| Crystal | Space group | Theory | Remark | Result | experiment |
|---|---|---|---|---|---|
| Sr2SbI | R-3m | HSE | - | computed E_g (direct) 2.01 eV | - |
| MgP2O6 | C2/c | HSE | - | computed E_g (direct) 7.94 eV | - |
| Na6Si2O6(O2) | P1, No. 1 | HSE | - | computed E_g (direct) 4.48 eV | - |
| lithium lutetium tungsten oxide (Li3Lu3W2O12) | Ia-3d, No. 230 | HSE | - | computed E_g (direct) 4.83 eV; D_calc 8.34 g/cm3; energy relative to competing phases 42 meV atom⁻¹ | - |
| P2I2Br2 | P-1, No. 2 | HSE | - | computed E_g (direct) 2.87 eV | - |
| alpha-Na3Sc2(PO4)3 | - | HSE | - | computed E_g (direct) 6.83 eV; D_calc 2.89 g/cm3; energy relative to competing phases -20 meV atom⁻¹ | Na3Sc2(PO4)3 (monoclinic): density 2.81 g/cm³ |
| barium magnesium chloride (BaMgCl4) | I41/a, No. 88 | HSE | - | computed E_g (direct) 6.77 eV | - |
| cadmium hydroxide (Cd(OH)2) | Pmn21, No. 31 | HSE | - | computed E_g (direct) 3.51 eV | - |
| barium titanium tungsten nitride (BaTiWN4) | I-4, No. 82 | HSE | - | computed E_g (direct) 3.14 eV; D_calc 5.21 g/cm3; energy relative to competing phases 22 meV atom⁻¹ | - |
| BaPb3Cl4F4 | P4mm, No. 99 | HSE | - | computed E_g (direct) 4.89 eV; D_calc 6.32 g/cm3; energy relative to competing phases 9 meV atom⁻¹ | - |
| cesium thorate (Cs2ThO3) | Immm, No. 71 | r2SCAN+rVV10 | - | computed E_g (direct) 2.78 eV | - |
| LiAlSiO4 | Pc, No. 7 | HSE | - | computed E_g (direct) 7.13 eV; D_calc 2.57 g/cm3; energy relative to competing phases 28 meV atom⁻¹ | LiAlSiO4 (eucryptite): density 2.67 g/cm³ (specific gravity) |
| calcium magnesium nitride (CaMg2N2) | P-3m1, No. 164 | GGA-PBE | - | computed E_g (direct) 2.02 eV | band gap 3.2 eV (trigonal P-3m1, powder, 300 K, diffuse reflectance) |
| rubidium lithium chromium oxide (RbLiCrO4) | P31c, No. 159 | r2SCAN+rVV10 | - | computed E_g (direct) 3.32 eV | - |
| MnFeW2O8 | P2/c | r2SCAN+U | - | computed E_g (direct) 1.80 eV | - |
| mercury hafnium fluoride (Hg2HfF8) | Cc, No. 9 | HSE | - | computed E_g (direct) 4.52 eV; computed band gap including spin-orbit coupling 4.25 eV; D_calc 8.29 g/cm3; energy relative to competing phases 42 meV atom⁻¹ | - |
| copper gold iodide (CuAuI4) | P42/m, No. 84 | HSE | - | computed E_g (direct) 1.29 eV; D_calc 5.26 g/cm3; energy relative to competing phases 0 meV atom⁻¹ | - |
| Zr3ON3Br | Cmcm, No. 63 | r2SCAN+rVV10 | - | computed E_g (direct) 2.70 eV | - |
| SrZr2N2Br4 | P21/m, No. 11 | HSE | - | computed E_g (direct) 2.76 eV | - |
| strontium rhodium niobium oxide (Sr2RhNbO6) | P21/c, No. 14 | HSE | - | computed E_g (direct) 2.86 eV | - |
| Rb2Hf(BO3)2 | R-3m, No. 166 | HSE | - | computed E_g (direct) 5.77 eV | - |
| strontium tin selenide (Sr3SnSe4) | P4/mmm, No. 123 | HSE | - | computed E_g (direct) 1.02 eV | - |
| Dy2TeS2 | Immm | r²SCAN | 4f levels left out | computed E_g (direct) 2.51 eV | - |
| Cs2CdBr4 | Ama2 | HSE | - | computed E_g (direct) 4.73 eV | - |
| thallium copper hafnium telluride (Tl2Cu2HfTe4) | P42/mcm, No. 132 | HSE | - | computed E_g (direct) 1.28 eV | - |
| LiCaBi intermetallic | P4/nmm, No. 129 | HSE | - | computed E_g (direct) 1.35 eV | - |
| silver technetium fluoride (AgTcF7) | Pc, No. 7 | r2SCAN+rVV10 | - | computed E_g (direct) 0.33 eV | - |
| PbMg2I6 | P-31m | HSE06+D3 | - | computed E_g (direct) 3.75 eV; D_calc 5.28 g/cm3; energy relative to competing phases 17 meV atom⁻¹ | - |
| LiAuSe4 | P21/m | HSE | - | computed E_g (direct) 1.55 eV | - |
| radium strontium bromide (RaSr2Br6) | P-3m1, No. 164 | HSE | - | computed E_g (direct) 5.68 eV | - |
| sodium thallium chromium oxide (NaTl2CrO4) | Imm2, No. 44 | r2SCAN+U | - | computed E_g (direct) 0.44 eV | - |
| lutetium borate (LuBO3) | Cm, No. 8 | HSE | - | computed E_g (direct) 7.16 eV | - |